First-principles data

crystal; space group; system; experimental value; method; atomic volume [Å³ per atom]
rhombohedral K₂H(CN); R3m; -; -; r2SCAN+rVV10; 22.4
hexagonal TiTa₃N₄; P6̄m2; -; -; r2SCAN; 10.5
BeCO3; P63/m; -; -; r2SCAN+rVV10; 11.1
orthorhombic K₂Zn₃Se₄; Ibam; -; -; HSE06; 26.4
perovskite SmMnO₃; -; -; volume 11.66 Å³/atom (296 K, diffraction); r2SCAN+U; 11.8
orthorhombic Rb₃TaTe₄; Pnma; -; -; r2SCAN+rVV10; 41.6
orthorhombic K₃GaAs₂; Ibam; -; -; HSE06+D3; 29.1
pyrite-type SiO₂; Pa3̄; -; SiO2 (P3221): volume 12.56 Å³/atom (298 K, diffraction); r2SCAN; 7.3
monoclinic Sr₃Cu₄Tc₂O₅S₄; C2/m; -; -; r2SCAN; 15.4
wurtzite HgS; -; -; HgS (F-43m): volume 25.05 Å³/atom (diffraction); r2SCAN+rVV10; 25.6
monoclinic Sr₄WO₇; P2₁; -; -; HSE06; 15.6
Cu2ReCl6; R-3; -; -; optB88-vdW; 21.8
monoclinic Ba₅SrO₆; C2/m; -; -; r2SCAN; 20.6
triclinic NaNbO₃; P1̄; -; NaNbO3 (Pbcm): volume 11.92 Å³/atom (diffraction); r2SCAN; 14.8
monoclinic Hf₁₆AgC₁₂S₈; P2/m; -; -; r2SCAN; 15.4
orthorhombic TaWReC₂N; Pmm2; no spin; -; r2SCAN; 10.4
orthorhombic NaMgH₃; Pnma; -; volume 11.38 Å³/atom (diffraction); r2SCAN; 11.0
triclinic Na₂LaNiGa₂Al₁₉O₃₅; P1̄; -; -; r2SCAN; 10.3
monoclinic Co₂RhPt; P2/m; -; -; r2SCAN; 13.0
orthorhombic CuGaAl₂Si₂O₁₀; Pca2₁; -; -; r2SCAN; 10.8
triclinic V₅Se₈; P1̄; -; -; PBEsol; 17.8
MnFeVSb2(PO4)6; R3; -; -; r2SCAN+U; 12.6
cubic LiCa₄B₃N₆; Im3̄m; -; volume 12.86 Å³/atom (diffraction); r2SCAN+rVV10; 12.6
rhombohedral LuAgS₂; R3̄m; -; -; HSE06; 25.9
Ti3Al2C2; R-3m; no spin; -; r2SCAN; 13.1
hexagonal TbTc₂; P6₃/mmc; -; -; r2SCAN; 18.3
orthorhombic NbWB; Cmcm; -; -; r2SCAN; 12.9
Mg3Ti2O7; P-1; -; -; r2SCAN; 11.2
monoclinic Cu₂S₃; C2; -; -; r2SCAN+rVV10; 15.9
cubic IrAl; P2₁3; -; -; r2SCAN; 14.0
InTe; C2/m; -; InTe (Fm-3m): volume 29.22 Å³/atom (diffraction); r2SCAN+rVV10; 35.5
tetragonal Fe₃Ni₂Sb₄; P4₂/m; -; -; r2SCAN; 18.4